{"compound": "RbNaB2Cl8", "space_group": "R-3m, rhombohedral", "method": "r2SCAN+rVV10", "volume [Å³/atom]": 23.6}
{"compound": "zinc-blende strontium oxide", "space_group": "F-43m, cubic", "method": "HSE06", "volume [Å³/atom]": 21.7, "experiment": "SrO (Fm-3m): volume = 14.99 Å³/atom (diffraction)"}
{"compound": "GeCN2", "space_group": "P2/c, monoclinic", "method": "r²SCAN", "volume [Å³/atom]": 17.2}
{"compound": "HgF2", "space_group": "Pnma", "method": "r²SCAN", "volume [Å³/atom]": 13.0, "experiment": "HgF2 (Fm-3m): volume = 14.17 Å³/atom (diffraction)"}
{"compound": "Zr2PdSb3", "space_group": "P-4m2", "method": "r²SCAN", "volume [Å³/atom]": 22.5}
{"compound": "LuSeS", "space_group": "P4/nmm, tetragonal", "method": "vdW-DF3-opt2", "volume [Å³/atom]": 20.2}
{"compound": "scandium(III) selenide", "space_group": "P-31m, trigonal", "method": "r²SCAN", "volume [Å³/atom]": 24.3}
{"compound": "Ba2Pb", "space_group": "P63/mmc, hexagonal", "method": "r²SCAN", "volume [Å³/atom]": 43.0}
{"compound": "Ca2CuH6", "space_group": "I4/mmm, tetragonal", "method": "r²SCAN", "volume [Å³/atom]": 9.4}
{"compound": "Cs2Lu2Sn3O10", "space_group": "C2/m, monoclinic", "method": "r²SCAN", "volume [Å³/atom]": 19.4}
{"compound": "zinc-blende aluminum phosphide", "method": "r2SCAN+rVV10", "volume [Å³/atom]": 20.5}
{"compound": "LaBe2Ga2", "space_group": "I4/mmm, tetragonal", "method": "GGA-PBEsol", "volume [Å³/atom]": 16.5}
{"compound": "Fe3Rh2Sn", "space_group": "P-3m1, trigonal", "method": "r2SCAN+rVV10", "volume [Å³/atom]": 14.0}
{"compound": "Ca2TaON2", "space_group": "P-3m1, trigonal", "method": "r2SCAN+rVV10", "volume [Å³/atom]": 12.4}
{"compound": "HfZrSe3S3", "space_group": "Pm, monoclinic", "method": "r2SCAN+rVV10", "volume [Å³/atom]": 22.0}
{"compound": "MgNi2Be2", "space_group": "I4/mmm, tetragonal", "method": "r²SCAN", "volume [Å³/atom]": 11.6}
{"compound": "ScTeCl", "space_group": "Pmmn, orthorhombic", "method": "r²SCAN", "volume [Å³/atom]": 29.9}
{"compound": "TlNbF6", "space_group": "R-3, rhombohedral", "method": "r2SCAN+rVV10", "volume [Å³/atom]": 15.4}
{"compound": "Na2MoSe4", "space_group": "I-42m, tetragonal", "method": "r²SCAN", "volume [Å³/atom]": 29.8}
{"compound": "Sr2H2IBr", "space_group": "P4mm, tetragonal", "method": "r2SCAN+rVV10", "volume [Å³/atom]": 23.6}
{"compound": "LiBi", "space_group": "P-6m2, hexagonal", "method": "r²SCAN", "volume [Å³/atom]": 24.3}
{"compound": "Y3TcRu2", "space_group": "P-3m1, trigonal", "method": "r²SCAN", "volume [Å³/atom]": 19.8}
{"compound": "CsPa2S6", "space_group": "Immm", "method": "r2SCAN+rVV10", "volume [Å³/atom]": 25.4}
{"compound": "Ti2NbIn", "space_group": "P4/mmm, tetragonal", "method": "r²SCAN", "volume [Å³/atom]": 18.1}